Computed values

Crystal, Symmetry, System, Theory, Remark, Result, observed
vacancy-ordered double perovskite Cs₂SnCl₆, -, -, GLLB-SC, doubtful, hole eff. mass (directional harmonic avg.) 2.220 mₑ, -
β-CoAl, -, -, PBE, -, volume per atom 11.6 Å³ per atom, -
C15 YIr₂, Fd3̄m, -, r²SCAN, -, volume per atom 17.9 Å³ per atom, volume 17.58 Å³/atom (diffraction)
tetragonal ordered Sc₀.₅In₀.₅N, I4̄2d, -, LDA, -, E_form -1.07 eV/atom, -
trigonal ScCuS₂, P3m1, -, PBEsol, -, calculated bandgap energy 0.76 eV, "band gap 2.05 eV (powder, diffuse reflection spectroscopy)"
antifluorite Li₂Se, -, at 1.5 GPa, PBEsol, -, volume per atom 16.8 Å³ per atom, Li2Se (Fm-3m) at ambient pressure: volume 18.05 Å³/atom (diffraction)
cubic ordered Al₀.₂₅In₀.₇₅N, P4̄3m, -, PET-OMat-S (machine-learned potential), -, E_form -0.30 eV/atom, -
WV2, Fd-3m, -, r²SCAN, -, volume per atom 14.1 Å³ per atom, -